formula, symmetry, case, method, remark, result, measured
CsGaSbH, "P3m1, #156", -, r2SCAN, -, effective mass of electrons 0.07 m₀, -
InBiTe2, C2/m, -, LDA, -, frequency of the highest optical mode at Γ in the computed cell 163.9 cm^-1, -
CrB-type YGe, "Cmcm, #63", -3.6% uniaxial strain along [100], PBEsol, doubtful, E_strain 11.17 meV per atom, -
ZnSiSe3, "R-3, #148", -, r²SCAN+D3(BJ)-ATM, -, hole eff. mass (directional harmonic avg.) 0.369 m₀, -
Sc2Si2S7, C2/m, -, r2SCAN, -, volume 22.3 Å³/atom, -
Ti2AuZn, "I4/mmm, #139", -, PBEsol, -, wavenumber of the lowest-lying optical phonon at the Brillouin zone centre (negative if imaginary) 131.3 cm^-1; basal-plane ρ_e-ph at 300 K 20.21 μΩ-cm; c-axis resistivity due to electron-phonon scattering at 300 K 33.00 μΩ-cm; e-ph coupling constant 0.590; electron mean free path λ (300 K) 3.474 nm, -
Sc3Ir3Rh3AlGa2, Imm2, -, BEEF-vdW, -, volume 15.3 Å³/atom, -
TaTiVSi6, "Fmm2, #42", -, PET-OMAD-S (machine-learned potential), -, incompressibility 158 GPa, -
ScNbRuFe, "F-43m, #216", -, r2SCAN, -, ΔE_f -0.25 eV/atom, -
AgIn2AlF6, Fm-3m, -, PBEsol, -, ΔE_f -2.20 eV/atom, -
HfSeH2, "R3m, #160", -, PET-OMAD-S (machine-learned potential), without LO-TO splitting, highest-frequency Γ mode without LO–TO splitting 1394 cm^-1, -
tungsten dinitride, "Fd-3m, #227", +1.2% biaxial strain in the (001) plane, PBEsol, -, E_strain 2.225 meV per atom; average of the two in-plane principal stresses (tension taken as positive) 1.193 GPa, -
lithium aluminum disulfide, "P-3m1, #164", -, r2SCAN, -, ΔE_f -1.43 eV/atom, -
ScInN2, "P-4m2, #115", +0.75% uniaxial strain along [001], sX-LDA, -, calculated E_g^dir 2.441 eV, -
LaLiAuAg, "R3m, #160", -, PBEsol, -, θ_D from elastic constants 150.3 K, -
Ba3Pt3AlZn2In3, "Cm, #8", -, HSE06, -, calculated band gap E_g 0.00 eV, -
Mg3AgAl3Ge2, "P-62m, #189", -, PBEsol, -, average DOS within approximately ±0.2 eV of the Fermi level 0.311 states/eV per atom; G_VRH 37.30 GPa; polycrystalline Young's modulus (Hill) 95.41 GPa; single-crystal elastic constant C11 129.9 GPa; single-crystal elastic constant C12 51.82 GPa; single-crystal elastic constant C13 36.69 GPa, -
La5C, R-3m, -, HISS, -, calculated band gap E_g 0.00 eV, -
YTlGeI6, P312, -, SevenNet-l3i5 (machine-learned potential), -, volume 45.7 Å³/atom, -
Mg2InN, "P63/mmc, #194", -, HSE12s, -, calculated band gap E_g 0.00 eV, -
Ge2BiSbTe5, Cm, -, PET-OMat-S (machine-learned potential), -, wavenumber of the lowest-lying optical phonon at the Brillouin zone centre (negative if imaginary) -68.37 cm^-1, -
Ga3AlN4, Amm2, "+3% uniaxial strain along [001], other dimensions held", HSE06, -, calculated E_g^dir 3.237 eV, "Ga3AlN4 (alloy, P63mc): band gap 3.95 eV (film, 106 nm, 300 K, spectroscopic ellipsometry)"
MgHg3S3Se, "R3m, #160", -, r²SCAN50+SOC, -, calculated band gap E_g 2.61 eV, -
BaBeSnO4, Cm, -, SevenNet-0+D3(BJ) (machine-learned potential), -, volume 16.2 Å³/atom, -
γ-H4NBr, "P4/nmm, #129", "+1.5% uniaxial strain along [100], other dimensions held", r²SCAN+D3(BJ), -, wavenumber of the lowest-lying optical phonon at the Brillouin zone centre (negative if imaginary) 71.33 cm^-1, -
CsK2Rb2F5, "C2/m, #12", -1% uniaxial strain along [001], r2SCAN, -, ε_s 6.7, -
Cd2Zn3S3Se2, "R3m, #160", -, r²SCAN+rVV10+SOC, -, ΔE_f -0.83 eV/atom, -
CuSnF6, "P-1, #2", -, r2SCAN, -, wavenumber of the lowest-lying optical phonon at the Brillouin zone centre (negative if imaginary) 110.4 cm^-1, -
Cs2Ag2HfSe3S, "P1, #1", -, LDA, doubtful: it includes the strain energy of another functional's geometry, ΔE_f -1.00 eV/atom, -
SbRh3, Pm-3m, -, WC+SOC, -, average DOS within approximately ±0.2 eV of the Fermi level 0.615 states/eV per atom; avg. Fermi velocity v_F 3.076 10⁵ m/s, -
SiGe, Fmmm, -, HSE06, -, volume 22.6 Å³/atom, -
LiBiTi2O6, "Pmm2, #25", -, vdW-DF, doubtful, hole eff. mass (directional harmonic avg.) 1.775 m₀, -